InSrBa₂ (P4mm), point defect V_{Sr}×, 32-atom supercell by r²SCAN → density of states within about 0.4 eV of the Fermi energy 1.137 states/eV per atom
Ta2MoMn (P4/mmm), V substituting for Ta, 1 in 16 by GGA-PBEsol → density of states within about 0.4 eV of the Fermi energy 0.640 states/eV per atom
La₈Ge₃AsTe₄ (R3̄m), point defect Cl_{Te} (site 2 of 2), site fraction 1/8 by HSE → density of states within about 0.4 eV of the Fermi energy 0.239 states/eV per atom
NiPS (Pca2₁), point defect V_{S}×, 24-atom supercell by rMS-RPBEl → density of states within about 0.4 eV of the Fermi energy 0.532 states/eV per atom
RhPtNiAl3 (P4mm), neutral N interstitial, 24-atom cell by OFR2 → density of states within about 0.4 eV of the Fermi energy 0.351 states/eV per atom
AlB2-type TaB₂ (P6/mmm) by r²SCAN → density of states within about 0.4 eV of the Fermi energy 0.309 states/eV per atom, Hill-averaged shear modulus GH 209.5 GPa, Hill-averaged Young's modulus 514.6 GPa, stiffness matrix element C11 629.0 GPa, stiffness matrix element C12 144.5 GPa, stiffness matrix element C13 212.7 GPa [measured: shear modulus 228 GPa (powder), Young's modulus 551 GPa]
Nb₂TiK₃O₉ (P3̄m1), point defect Nb_{K}× (site 2 of 2), 30-atom supercell by mBEEF → density of states within about 0.4 eV of the Fermi energy 0.062 states/eV per atom
In₅CoHf (P4/mmm), point defect V_{In}× (11-fold site), 28-atom supercell by GGA-PBEsol → density of states within about 0.4 eV of the Fermi energy 0.455 states/eV per atom
ZnHf₄N₃ (P6₃/mmc) by N12 → density of states within about 0.4 eV of the Fermi energy 0.361 states/eV per atom
TiZr₂HfN₄ (P6̄m2) by r2SCAN+rVV10 → density of states within about 0.4 eV of the Fermi energy 0.282 states/eV per atom
Pt₃PdLa₄P₂As₂O₄ (Fmm2) by HSE → density of states within about 0.4 eV of the Fermi energy 0.258 states/eV per atom
MoVP₂ (P3̄m1) by GGA-PBEsol → density of states within about 0.4 eV of the Fermi energy 0.443 states/eV per atom
La2YGaN (P4/mmm), neutral La vacancy, 30-atom cell by HSE → density of states within about 0.4 eV of the Fermi energy 0.401 states/eV per atom
Ga₃Pt₄Y₂Si (P4̄m2) by r²SCAN → density of states within about 0.4 eV of the Fermi energy 0.406 states/eV per atom
GaScMg (P6₃/mmc) by GGA-PBEsol → density of states within about 0.4 eV of the Fermi energy 0.334 states/eV per atom
PdTlF₃ (Pm3̄m), point defect In_{Tl}, site fraction 1/8 by rev-vdW-DF2 → density of states within about 0.4 eV of the Fermi energy 0.275 states/eV per atom
L12 TaRh3 (Pm-3m), Pd substituting for Rh, 1 in 24 by HSE → density of states within about 0.4 eV of the Fermi energy 0.408 states/eV per atom
Ni3Au3InSn5 (P3m1) by HISS → density of states within about 0.4 eV of the Fermi energy 0.327 states/eV per atom
Ta₄N₅ (I4/m), point defect Pb_{Ta}, site fraction 1/16 by r2SCAN+SOC → density of states within about 0.4 eV of the Fermi energy 0.197 states/eV per atom
WTa₇C₄ (Pm) by r2SCAN+SOC → density of states within about 0.4 eV of the Fermi energy 0.289 states/eV per atom
RhTaZr₂ (P4/mmm) by rev-vdW-DF2 → density of states within about 0.4 eV of the Fermi energy 0.907 states/eV per atom
Y₂BaS₃ (P3̄m1) by HSE → density of states within about 0.4 eV of the Fermi energy 0.342 states/eV per atom
PdAl4Si (R-3m), Ga substituting for Al (4-fold site), 1 in 16 by N12 (remark: doubtful) → density of states within about 0.4 eV of the Fermi energy 0.336 states/eV per atom
AuNi₂MgN (P4/mmm), point defect Sn_{Mg}, site fraction 1/6 by r²SCAN → density of states within about 0.4 eV of the Fermi energy 0.640 states/eV per atom
Mn₄NbZr (F4̄3m), point defect Pb_{Nb}, site fraction 1/4 by r²SCAN → density of states within about 0.4 eV of the Fermi energy 0.747 states/eV per atom, DOS spin polarization near EF -20.79 %, largest atomic spin magnetic moment 3.521 μB
Mo₃NbSSe₇ (P3m1), point defect Cl_{S}, site fraction 1/4 by SCAN+rVV10 → density of states within about 0.4 eV of the Fermi energy 0.271 states/eV per atom
Al₃PtTa₂ (R3̄m), point defect V_{Pt}×, 24-atom supercell by GAM → density of states within about 0.4 eV of the Fermi energy 0.525 states/eV per atom
RuCoCu2Al6 (P3m1), neutral Al-on-Ru antisite, 40-atom cell by HSE12s → density of states within about 0.4 eV of the Fermi energy 0.210 states/eV per atom
Hf₆N₅ (C2/m) by optB86b-vdW → density of states within about 0.4 eV of the Fermi energy 0.352 states/eV per atom
AlTiN₂ (I4̄2d), point defect Ga_{Al}, site fraction 1/8 by HISS+SOC (remark: doubtful: the cells may differ in a second way, such as a distortion that only some of them made, so their differences needn't come from the stated change) → density of states within about 0.4 eV of the Fermi energy 0.045 states/eV per atom
Ga₄PdIr₂Ba (R3̄m), point defect V_{Pd}×, 32-atom supercell by SG4 → density of states within about 0.4 eV of the Fermi energy 0.413 states/eV per atom
GaInAs₂ (Amm2), point defect Se_{As} (next to 1 As and 5 In), site fraction 1/24 by GGA-PBEsol → density of states within about 0.4 eV of the Fermi energy 0.346 states/eV per atom